Relaxed structures from a DFT study of Ca on W's site in WSe2 (P63/mmc)

They can include metastable forms and reference structures, such as a clean host or a free molecule. Learned potentials proposed many of the starting structures, and made any amorphous part.

A periodic cell (CaSe36W17), relaxed in DD-RSH-CAM:
54
Lattice="9.9001 0 0 4.95 8.5737 0 0 0 13.1509" pbc="T T T"
Se 1.843 0.834 1.576
Se 4.984 0.932 1.575
Se 8.13 0.881 1.588
Se 9.898 4.05 1.581
Se 8.299 6.702 1.552
Se 11.548 6.718 1.575
Se 3.24 3.777 1.689
Se 6.629 3.808 1.662
Se 4.961 6.681 1.654
W 3.417 1.786 3.288
W 6.536 1.857 3.287
Ca 9.932 1.925 3.283
W 4.945 4.755 3.287
W 8.22 4.926 3.29
W 11.512 4.931 3.287
W 6.709 7.514 3.284
W 9.914 7.632 3.288
W 13.142 7.578 3.287
Se 3.24 3.777 4.886
Se 6.628 3.807 4.914
Se 4.962 6.682 4.918
Se 1.842 0.836 4.994
Se 4.986 0.929 5.001
Se 8.134 0.88 4.984
Se 9.897 4.047 4.995
Se 8.297 6.704 5.023
Se 11.55 6.716 5
Se 3.312 1.912 8.208
Se 6.612 1.912 8.208
Se 9.913 1.912 8.205
Se 4.959 4.768 8.206
Se 8.259 4.769 8.209
Se 11.562 4.769 8.207
Se 6.61 7.627 8.211
Se 9.913 7.63 8.212
Se 13.213 7.628 8.208
W 1.667 0.964 9.864
W 4.967 0.968 9.863
W 8.268 0.965 9.863
W 3.316 3.821 9.863
W 6.614 3.822 9.863
W 9.917 3.822 9.861
W 4.965 6.677 9.862
W 8.265 6.679 9.863
W 11.57 6.678 9.862
Se 3.312 1.912 11.519
Se 6.613 1.912 11.518
Se 9.912 1.913 11.52
Se 4.959 4.768 11.519
Se 8.261 4.769 11.515
Se 11.562 4.77 11.517
Se 6.609 7.626 11.516
Se 9.914 7.628 11.513
Se 13.213 7.627 11.517

A periodic cell (CaSe36W17, charge -1, net moment 1 μB), relaxed in DD-RSH-CAM:
54
Lattice="9.9001 0 0 4.95 8.5737 0 0 0 13.1509" pbc="T T T"
Se 1.81 0.847 1.569
Se 4.955 0.935 1.593
Se 8.109 0.872 1.577
Se 9.891 4.012 1.568
Se 8.282 6.69 1.572
Se 11.534 6.688 1.592
Se 3.273 3.797 1.666
Se 6.624 3.804 1.658
Se 4.954 6.691 1.652
W 3.372 1.836 3.284
W 6.528 1.857 3.284
Ca 9.908 1.916 3.284
W 4.951 4.765 3.284
W 8.241 4.891 3.285
W 11.527 4.866 3.285
W 6.694 7.549 3.282
W 9.894 7.619 3.284
W 13.126 7.575 3.284
Se 3.273 3.797 4.903
Se 6.623 3.803 4.911
Se 4.955 6.691 4.915
Se 1.811 0.847 4.997
Se 4.955 0.934 4.975
Se 8.11 0.871 4.991
Se 9.891 4.011 5.003
Se 8.281 6.691 4.997
Se 11.535 6.687 4.976
Se 3.299 1.905 8.204
Se 6.599 1.904 8.204
Se 9.9 1.904 8.201
Se 4.948 4.762 8.203
Se 8.248 4.761 8.204
Se 11.549 4.762 8.203
Se 6.598 7.62 8.206
Se 9.9 7.622 8.207
Se 13.199 7.621 8.204
W 1.655 0.957 9.86
W 4.954 0.96 9.861
W 8.255 0.957 9.86
W 3.304 3.814 9.86
W 6.603 3.814 9.86
W 9.905 3.815 9.859
W 4.953 6.671 9.86
W 8.252 6.671 9.86
W 11.557 6.671 9.859
Se 3.298 1.905 11.517
Se 6.6 1.904 11.517
Se 9.899 1.905 11.518
Se 4.948 4.761 11.517
Se 8.248 4.761 11.514
Se 11.55 4.762 11.516
Se 6.598 7.619 11.515
Se 9.901 7.62 11.512
Se 13.2 7.62 11.515

A periodic cell (CaSe36W17, charge -2, net moment 2 μB), relaxed in DD-RSH-CAM:
54
Lattice="9.9001 0 0 4.95 8.5737 0 0 0 13.1509" pbc="T T T"
Se 1.804 0.86 1.566
Se 4.967 0.933 1.579
Se 8.125 0.882 1.576
Se 9.897 4 1.567
Se 8.276 6.689 1.594
Se 11.538 6.702 1.584
Se 3.257 3.787 1.68
Se 6.616 3.806 1.661
Se 4.952 6.681 1.658
W 3.391 1.816 3.285
W 6.524 1.86 3.284
Ca 9.913 1.914 3.283
W 4.941 4.757 3.284
W 8.24 4.864 3.285
W 11.519 4.888 3.284
W 6.673 7.562 3.283
W 9.909 7.631 3.284
W 13.132 7.575 3.285
Se 3.257 3.788 4.888
Se 6.616 3.805 4.907
Se 4.953 6.681 4.912
Se 1.805 0.86 5
Se 4.968 0.931 4.99
Se 8.127 0.881 4.993
Se 9.897 3.998 5.002
Se 8.276 6.689 4.974
Se 11.539 6.699 4.985
Se 3.299 1.905 8.205
Se 6.6 1.904 8.205
Se 9.9 1.905 8.203
Se 4.948 4.762 8.203
Se 8.248 4.761 8.204
Se 11.549 4.762 8.203
Se 6.597 7.621 8.206
Se 9.899 7.622 8.208
Se 13.2 7.623 8.203
W 1.654 0.956 9.86
W 4.953 0.96 9.861
W 8.255 0.957 9.86
W 3.304 3.814 9.86
W 6.601 3.813 9.86
W 9.904 3.816 9.86
W 4.952 6.67 9.859
W 8.251 6.671 9.86
W 11.556 6.67 9.859
Se 3.298 1.904 11.517
Se 6.602 1.903 11.517
Se 9.9 1.905 11.516
Se 4.949 4.761 11.517
Se 8.248 4.761 11.514
Se 11.55 4.763 11.515
Se 6.598 7.62 11.515
Se 9.901 7.619 11.512
Se 13.2 7.621 11.515

A periodic cell (CaSe36W17, charge -3, net moment 1 μB), relaxed in DD-RSH-CAM:
54
Lattice="9.9001 0 0 4.95 8.5737 0 0 0 13.1509" pbc="T T T"
Se 1.803 0.87 1.567
Se 4.958 0.944 1.605
Se 8.12 0.872 1.57
Se 9.909 3.97 1.565
Se 8.289 6.677 1.601
Se 11.546 6.668 1.604
Se 3.308 3.812 1.654
Se 6.631 3.811 1.653
Se 4.969 6.698 1.661
W 3.368 1.879 3.286
W 6.536 1.876 3.285
Ca 9.907 1.901 3.291
W 4.969 4.771 3.286
W 8.262 4.845 3.286
W 11.56 4.824 3.286
W 6.701 7.578 3.287
W 9.907 7.613 3.286
W 13.133 7.572 3.287
Se 3.308 3.812 4.918
Se 6.631 3.809 4.917
Se 4.97 6.697 4.913
Se 1.807 0.867 5.008
Se 4.959 0.941 4.966
Se 8.117 0.868 5.005
Se 9.909 3.972 5.011
Se 8.289 6.677 4.971
Se 11.547 6.667 4.968
Se 3.3 1.906 8.198
Se 6.6 1.905 8.199
Se 9.899 1.906 8.197
Se 4.949 4.764 8.197
Se 8.249 4.762 8.198
Se 11.549 4.762 8.197
Se 6.598 7.621 8.199
Se 9.899 7.623 8.202
Se 13.199 7.623 8.197
W 1.655 0.957 9.858
W 4.953 0.961 9.86
W 8.254 0.957 9.858
W 3.304 3.815 9.859
W 6.603 3.815 9.859
W 9.904 3.817 9.859
W 4.953 6.672 9.859
W 8.251 6.671 9.858
W 11.557 6.67 9.858
Se 3.298 1.905 11.521
Se 6.601 1.904 11.52
Se 9.9 1.905 11.52
Se 4.95 4.763 11.521
Se 8.248 4.762 11.518
Se 11.55 4.763 11.519
Se 6.599 7.621 11.519
Se 9.901 7.62 11.516
Se 13.199 7.622 11.518

A periodic cell (CaSe36W17, charge -4), relaxed in DD-RSH-CAM:
54
Lattice="9.9001 0 0 4.95 8.5737 0 0 0 13.1509" pbc="T T T"
Se 8.132 0.886 1.55
Se 1.796 0.883 1.559
Se 4.973 0.946 1.588
Se 9.913 3.978 1.559
Se 8.276 6.688 1.624
Se 11.556 6.697 1.596
Se 3.291 3.806 1.667
Se 6.623 3.816 1.652
Se 4.966 6.687 1.658
W 3.385 1.849 3.287
W 6.533 1.879 3.284
Ca 9.901 1.903 3.287
W 4.96 4.768 3.287
W 8.265 4.832 3.284
W 11.542 4.86 3.286
W 6.664 7.596 3.29
W 9.922 7.636 3.287
W 13.15 7.575 3.291
Se 3.291 3.806 4.906
Se 6.626 3.816 4.914
Se 4.966 6.683 4.924
Se 1.798 0.881 5.017
Se 4.975 0.946 4.984
Se 8.133 0.884 5.024
Se 9.912 3.974 5.013
Se 8.278 6.686 4.951
Se 11.555 6.694 4.979
Se 3.313 1.912 8.2
Se 6.614 1.91 8.199
Se 9.914 1.915 8.199
Se 4.963 4.771 8.194
Se 8.26 4.769 8.201
Se 11.563 4.77 8.2
Se 6.608 7.625 8.201
Se 9.913 7.63 8.203
Se 13.213 7.632 8.196
W 1.669 0.962 9.861
W 4.968 0.967 9.864
W 8.268 0.965 9.862
W 3.321 3.823 9.862
W 6.612 3.819 9.862
W 9.916 3.825 9.864
W 4.963 6.676 9.863
W 8.263 6.678 9.863
W 11.571 6.679 9.861
Se 3.312 1.912 11.527
Se 6.616 1.91 11.53
Se 9.915 1.913 11.526
Se 4.964 4.77 11.531
Se 8.257 4.769 11.524
Se 11.564 4.771 11.524
Se 6.609 7.627 11.524
Se 9.914 7.628 11.522
Se 13.212 7.631 11.525

A periodic cell (CaSe36W17, charge -2), relaxed in DD-RSH-CAM:
54
Lattice="9.9001 0 0 4.95 8.5737 0 0 0 13.1509" pbc="T T T"
Se 1.8 0.861 1.579
Se 4.937 0.949 1.615
Se 8.084 0.857 1.575
Se 3.308 3.821 1.646
Se 9.895 3.982 1.581
Se 8.283 6.682 1.588
Se 11.53 6.661 1.607
Se 6.628 3.811 1.651
Se 4.959 6.707 1.655
W 3.344 1.896 3.283
W 6.525 1.88 3.285
Ca 9.885 1.893 3.283
W 4.966 4.779 3.284
W 11.558 4.815 3.285
W 8.256 4.865 3.285
W 6.703 7.573 3.282
W 9.89 7.609 3.284
W 13.121 7.567 3.283
Se 3.309 3.82 4.922
Se 6.627 3.81 4.917
Se 4.96 6.707 4.911
Se 1.799 0.86 4.985
Se 4.936 0.946 4.952
Se 8.086 0.856 4.992
Se 9.896 3.98 4.989
Se 8.282 6.683 4.979
Se 11.532 6.66 4.961
Se 3.299 1.906 8.202
Se 6.599 1.905 8.202
Se 9.899 1.904 8.201
Se 4.95 4.763 8.202
Se 8.249 4.762 8.202
Se 11.549 4.762 8.201
Se 6.599 7.621 8.204
Se 9.9 7.623 8.205
Se 13.199 7.621 8.202
W 1.655 0.957 9.861
W 4.954 0.96 9.861
W 8.253 0.956 9.86
W 3.304 3.814 9.86
W 6.604 3.814 9.861
W 9.905 3.816 9.86
W 4.954 6.673 9.86
W 8.253 6.672 9.86
W 11.557 6.67 9.86
Se 3.299 1.905 11.52
Se 6.6 1.904 11.519
Se 9.899 1.905 11.519
Se 4.95 4.763 11.519
Se 8.249 4.762 11.517
Se 11.55 4.762 11.518
Se 6.599 7.621 11.518
Se 9.901 7.62 11.516
Se 13.199 7.62 11.518

A periodic cell (CaSe36W17, net moment 2 μB), relaxed in DD-RSH-CAM:
54
Lattice="9.9001 0 0 4.95 8.5737 0 0 0 13.1509" pbc="T T T"
Se 1.805 0.851 1.573
Se 4.947 0.936 1.601
Se 8.101 0.866 1.574
Se 9.889 4.003 1.575
Se 8.282 6.689 1.573
Se 11.529 6.679 1.596
Se 3.289 3.807 1.655
Se 6.63 3.802 1.657
Se 4.955 6.701 1.656
W 3.357 1.857 3.284
W 6.526 1.852 3.285
Ca 9.902 1.906 3.288
W 4.958 4.769 3.284
W 11.536 4.842 3.284
W 8.257 4.882 3.285
W 6.705 7.567 3.283
W 9.895 7.618 3.284
W 13.112 7.581 3.282
Se 3.29 3.807 4.913
Se 6.629 3.802 4.913
Se 4.956 6.701 4.911
Se 1.807 0.849 4.996
Se 4.947 0.935 4.967
Se 8.098 0.864 4.996
Se 9.89 4.005 4.996
Se 8.282 6.69 4.995
Se 11.531 6.679 4.971
Se 3.299 1.904 8.205
Se 6.598 1.904 8.205
Se 9.9 1.903 8.203
Se 4.949 4.762 8.204
Se 8.248 4.762 8.205
Se 11.55 4.761 8.204
Se 6.599 7.62 8.207
Se 9.9 7.621 8.208
Se 13.199 7.62 8.205
W 1.655 0.957 9.861
W 4.954 0.959 9.86
W 8.254 0.957 9.86
W 3.304 3.814 9.86
W 6.604 3.814 9.86
W 9.905 3.815 9.858
W 4.954 6.672 9.86
W 8.253 6.672 9.86
W 11.556 6.671 9.859
Se 3.298 1.905 11.516
Se 6.599 1.905 11.515
Se 9.899 1.905 11.516
Se 4.949 4.762 11.515
Se 8.249 4.762 11.512
Se 11.549 4.763 11.514
Se 6.598 7.62 11.514
Se 9.9 7.62 11.512
Se 13.198 7.62 11.514

A periodic cell (CaSe36W17, charge -1, net moment 3 μB), relaxed in DD-RSH-CAM:
54
Lattice="9.9001 0 0 4.95 8.5737 0 0 0 13.1509" pbc="T T T"
Se 1.798 0.864 1.559
Se 4.958 0.934 1.594
Se 8.118 0.877 1.56
Se 9.896 3.993 1.559
Se 8.274 6.687 1.594
Se 11.536 6.691 1.594
Se 3.278 3.8 1.661
Se 6.621 3.804 1.657
Se 4.952 6.691 1.658
W 3.367 1.842 3.284
W 6.53 1.853 3.284
Ca 9.901 1.908 3.284
W 4.946 4.76 3.284
W 8.26 4.854 3.284
W 11.528 4.855 3.284
W 6.682 7.584 3.284
W 9.904 7.625 3.284
W 13.12 7.586 3.285
Se 3.278 3.8 4.907
Se 6.621 3.803 4.91
Se 4.953 6.69 4.911
Se 1.799 0.863 5.01
Se 4.96 0.933 4.974
Se 8.118 0.876 5.009
Se 9.897 3.991 5.01
Se 8.275 6.686 4.974
Se 11.536 6.689 4.975
Se 3.299 1.905 8.204
Se 6.599 1.905 8.204
Se 9.9 1.905 8.202
Se 4.949 4.762 8.202
Se 8.248 4.762 8.204
Se 11.549 4.762 8.203
Se 6.598 7.62 8.205
Se 9.899 7.621 8.207
Se 13.2 7.621 8.204
W 1.655 0.957 9.86
W 4.954 0.959 9.86
W 8.255 0.957 9.86
W 3.305 3.815 9.86
W 6.603 3.815 9.859
W 9.904 3.815 9.859
W 4.954 6.671 9.86
W 8.252 6.671 9.86
W 11.556 6.671 9.859
Se 3.299 1.905 11.517
Se 6.601 1.905 11.516
Se 9.899 1.905 11.518
Se 4.949 4.762 11.517
Se 8.248 4.761 11.514
Se 11.55 4.762 11.515
Se 6.598 7.62 11.515
Se 9.899 7.62 11.512
Se 13.2 7.62 11.515
